Computed values

| Formula | Symmetry | Method | Remark | top zone-centre optical mode [cm⁻¹] | measured |
|---|---|---|---|---|---|
| K2TiF6 | P-3m1 | r2SCAN+rVV10 | without LO-TO splitting | 610 | highest zone-centre phonon 614 cm⁻¹ (trigonal, powder, Raman and INS) |
| Sr2YBiO6 | Fm-3m | r2SCAN meta-GGA | without LO-TO splitting | 771 | - |
| zinc-blende ZnSe | F-43m | r2SCAN+rVV10 | without LO-TO splitting | 209 | highest zone-centre phonon 205 cm⁻¹ (zinc blende, powder, 300 K, Raman scattering) |
| Ca2SbBr | R-3m | r2SCAN+rVV10 | without LO-TO splitting | 212 | - |
| potassium plumbate (K2PbO3) | Cmc2_1 | HSE06 hybrid DFT | without LO-TO splitting | 612 | - |
| cesium hexafluorohafnate (Cs2HfF6) | P-3m1 | r2SCAN+rVV10 | without LO-TO splitting | 586 | - |
| Ca2BiI | R-3m | r2SCAN+rVV10 | without LO-TO splitting | 202 | - |
| lithium metaplumbate (Li2PbO3) | C2/c | HSE06 hybrid DFT | without LO-TO splitting | 654 | - |
| double perovskite Ba2YSbO6 | Fm-3m | r2SCAN meta-GGA | without LO-TO splitting | 760 | - |
| Ba2BiScO6 | Fm-3m | r2SCAN meta-GGA | without LO-TO splitting | 713 | - |
| Cs2PbO3 | Cmcm | HSE06 hybrid DFT | without LO-TO splitting | 597 | - |
| potassium hexafluorostannate (K2SnF6) | P-3m1 | r2SCAN meta-GGA | without LO-TO splitting | 573 | - |